Computed values

| compound | symmetry | case | functional | remark | result | experimental value |
|---|---|---|---|---|---|---|
| delta′-NbN | P63/mmc | - | DFT (PBE) | doubtful | mean carrier speed at the Fermi energy 4.525 10⁵ m/s | - |
| delafossite silver indium oxide | - | - | DFT (PBEsol) | - | elastic constant C33 317.0 GPa; elastic constant C44 11.53 GPa; polycrystalline Poisson's ratio ν (Hill average) 0.382 | - |
| Cd2O6SnTi | R3 | (0001) in-plane biaxial strain of +0.8% | PET-MAD-S 1.6 (machine-learned potential) | - | cell volume per atom 13 Å³/atom | - |
| AgCuO4 | Imma | ε_[010] = -2%, uniaxial | MACE-MPA-0 (machine-learned potential) | - | cell volume per atom 14 Å³/atom | - |
| lithium bismuthate | C2/m | - | mBJ | doubtful | hole effective mass (harmonic mean over directions) 1.998 m_0 | - |
| copper gallium sulfide | P4/mmm | ε_[001] = -0.8%, uniaxial | DFT-LDA | - | cell volume per atom 15 Å³/atom | unstrained CuGaS2 (I-42d): volume 18.72 Å³/atom (diffraction) |
| Ge2SeTe | R-3m | - | revPBE | - | computed band-gap energy 0.2 eV | - |
| Au | Fm-3m | - | DFT (PBE) | - | N(E) within ~0.2 eV of EF 0.281 states/eV per atom; mean carrier speed at the Fermi energy 13.50 10⁵ m/s; GH 20.59 GPa; VRH Young's modulus 59.01 GPa; elastic constant C11 162.2 GPa; elastic constant C12 137.9 GPa | shear modulus 27 GPa, Young's modulus 82.7 GPa (fcc), C11 186 GPa (fcc), C12 163 GPa (single crystal, 300 K) |
| PTe2TiZr | - | free-standing 2D crystal, uniaxial strain εyy = +4.8%, y in-plane and ⊥ shortest lattice vector | DFT (PBE) | - | WF 5.1 eV | - |
| ordered Mg0.5Cd0.25Zn0.25Te | R3m | - | MACE-MPA-0 (machine-learned potential) | - | E_form -0.7 eV per atom | - |
| ε-iron monosilicide | P213 | (111) in-plane biaxial strain of +1% | GW (G₀W₀@PBE) | doubtful: the k-points may have missed a band edge, or a crossing of bands | computed minimum direct band gap 0.207 eV | unstrained FeSi (P213): smallest direct gap 0.08 eV (single crystal, 4.2 K, infrared reflectivity and THz spectroscopy) |
| LiAg2 | Fd-3m | -1% biaxial strain in the (001) plane | AM05 | - | N(E) within ~0.2 eV of EF 0.313 states/eV per atom | - |
| ordered Ga0.75Al0.25Sb | Cm | (001) in-plane biaxial strain of +2.4% | PBEsol+D3(BJ) | - | energy relative to the unstrained structure 9.815 meV/atom; mean in-plane stress σ∥ (positive = tensile) 2.245 GPa | - |
| CoMnNi2 | Pmmm | - | SevenNet-0 (machine-learned potential) | - | E_form 0.0 eV per atom | - |
| R8 tin | - | - | DFT (PBEsol) | - | N(E) within ~0.2 eV of EF 0.217 states/eV per atom; relative energy (diamond lattice taken as zero) 42.27 meV/atom | - |
| CdHgTe3Zn | P3m1 | - | PBE+D3(BJ) | - | hole effective mass (harmonic mean over directions) 0.083 m_0 | - |
| nickel selenide | P42/mmc | ε_[001] = -3%, uniaxial | PET-OMat-S (machine-learned potential) | - | frequency of the lowest Γ-point optical mode (negative values denote imaginary frequencies) 127.2 cm^-1 | - |
| hexagonal sodium antimonide | - | (0001) in-plane biaxial strain of +1.5% | DFT (r2SCAN) | - | frequency of the lowest Γ-point optical mode (negative values denote imaginary frequencies) 46.33 cm^-1 | - |
| O8Ti3V | P63mc | - | DFT (r2SCAN) | doubtful: it includes the strain energy of another functional's geometry | energy relative to the Cmmm phase (form 1) 109.7 meV/atom | - |
| magnesium silicon nitride | P3m1 | - | DFT (PBE) | - | mass density 3.008 g cm⁻³; average distance from each atom to its closest neighbor 1.793 Å; lattice constant a 3.108 Å; unit-cell parameter c 5.304 Å; mean distance between the magnesium site and the 4 closest atoms 2.019 Å | MgSiN2 (Pna21): density 3.14 g/cm³ (ceramic, 300 K) |
| PtSb2Zn | P-3m1 | - | DFT-LDA | - | computed band-gap energy 0.0 eV | - |
| Co2NbPt | P4/mmm | ε_[110] = +1%, uniaxial | DFT (PBEsol) | - | lattice constant a 3.804 Å; unit-cell parameter c 3.567 Å; mass density 13.06 g cm⁻³; average distance from each atom to its closest neighbor 2.607 Å; shortest center-to-vertex distance in the Pt coordination polyhedron 2.607 Å; longest Pt–X distance (X = first-shell neighbor) 2.705 Å | - |
| AuCoSi4 | R-3m | - | vdW-DF | - | N(E) within ~0.2 eV of EF 0.345 states/eV per atom | - |
| ordered Ga0.75Al0.25As | P3m1 | ε_[0001] = -1.5%, uniaxial | DFT (PBEsol) | - | lattice constant a 4.023 Å; unit-cell parameter c 13.01 Å; mass density 4.881 g cm⁻³; average distance from each atom to its closest neighbor 2.451 Å; shortest center-to-vertex distance in the Al coordination polyhedron 2.450 Å; longest Al–X distance (X = first-shell neighbor) 2.451 Å | - |